| crystal | symmetry | system | experiment | method | remark | result |
|---|---|---|---|---|---|---|
| CaLaIrZn | Amm2, orthorhombic | [001] axis strained uniaxially by -2.25% | - | PET-OMat-S (machine-learned potential) | - | cell volume per atom 25 Å³/atom |
| Sb$_2$Se$_2$Te | R$\bar{3}$m, rhombohedral | at 1 GPa | Sb2Se2Te (R3m) at ambient pressure: volume 28.79 Å³/atom (diffraction) | PBEsol+D3(BJ) | - | cell volume per atom 27 Å³/atom |
| Ga5AsSb4 | I-4 | - | - | DFT (PBEsol) | - | Voigt–Reuss–Hill shear modulus 32.02 GPa; Hill Young's modulus E$_H$ 80.14 GPa; C$_{11}$ 90.46 GPa; C$_{12}$ 32.22 GPa; C$_{13}$ 38.53 GPa; C$_{33}$ 84.31 GPa |
| GeSn$_2$Zn$_3$O$_6$ | P4mm, tetragonal | - | - | rev-vdW-DF2 | - | cell volume per atom 15 Å³/atom |
| C$_5$H$_6$N$_2$S$_5$ | P$\bar{1}$, triclinic | - | - | rVV10 | - | lowest q = 0 optical phonon frequency ν$_{opt}$ (minus sign if imaginary) 37.73 cm⁻¹ |
| SrPdNiSi$_5$ | Imm2, orthorhombic | lattice parameters set to SrPdNiGa$_5$ values | - | DFT (PBEsol) | - | calculated E$_g$ 0.0 eV |
| Sc$_4$SiGeTe$_2$ | P2/m, monoclinic | - | - | r2SCAN meta-GGA | - | formation energy per atom -1.1 eV per atom |
| CsUO$_3$Br | P2$_1$/m, monoclinic | [010] axis strained uniaxially by +3% | - | DFT (PBEsol) | without LO-TO splitting | maximum zone-center phonon frequency (no LO-TO splitting) 823 cm⁻¹ |